With r2SCAN+rVV10, we obtain for Zr<sub>2</sub>Na<sub>5</sub>F<sub>13</sub> [C2/m, monoclinic] a mean atomic volume of 13.0 A^3/atom. In experiments on it, the volume is 13.34 Å³/atom (diffraction).

Calculations on Ti<sub>5</sub>P<sub>3</sub> [Pnma, orthorhombic] with r2SCAN yield a mean atomic volume of 14.7 A^3/atom.

Calculations on Pd<sub>8</sub>GeSe<sub>15</sub>O<sub>40</sub> [P1, triclinic] with HSE06+D3 yield a mean atomic volume of 14.2 A^3/atom.

Calculations on ZnNi<sub>4</sub>Ce [P-6m2, hexagonal] with r2SCAN+rVV10 yield a mean atomic volume of 13.8 A^3/atom.

With r2SCAN0, we obtain for Cs24LaPr7O24 [Cm] a mean atomic volume of 28.4 A^3/atom.

Calculations on IrPt<sub>15</sub>Se<sub>16</sub> [Fmmm, orthorhombic] with r2SCAN yield a mean atomic volume of 21.6 A^3/atom.

Calculations on Ga<sub>3</sub>IrN<sub>20</sub>O<sub>56</sub> [P1, triclinic] with r2SCAN+rVV10 yield a mean atomic volume of 12.1 A^3/atom.

Calculations on (SF6)(SeF6)11 [P-3] with optB86b-vdW yield a mean atomic volume of 13.8 A^3/atom.